DFT results

Crystal; Space group; Method; Static ε_r; measured
CuN3; Cmcm; r2SCAN; 7.4; CuN3 (I41/a): static permittivity 9.3
tetragonal sodium thiophosphate; -; r2SCAN+rVV10; 9.0; -
double perovskite calcium magnesium tungstate; -; r2SCAN; 19.2; static permittivity 18.37 (polycrystal, microwave dielectric measurement)
RbIBrCl; Pnma; r2SCAN+rVV10; 7.4; -
LiBeBr₃; No. 20; r2SCAN+rVV10; 4.7; -
sodium hydroxide; No. 8; r2SCAN; 6.8; -
samarium vanadate; No. 230; r2SCAN; 13.1; SmVO4 (I41/amd): static permittivity 11.7 (polycrystal, 96% dense, microwave dielectric measurement)
Cs₂PbBi₂Te₅; No. 160; r2SCAN+rVV10; 36.5; -
KCu₃S₂; No. 12; r2SCAN; 12.5; -
beryllium fluoride; No. 92; r2SCAN+rVV10; 3.3; -
rhombohedral lanthanum oxyfluoride; -; r2SCAN; 11.6; -
potassium niobium oxide; No. 62; PBEsol; 68.4; KNbO3 (Amm2): static permittivity 1000 (component relevant to r42)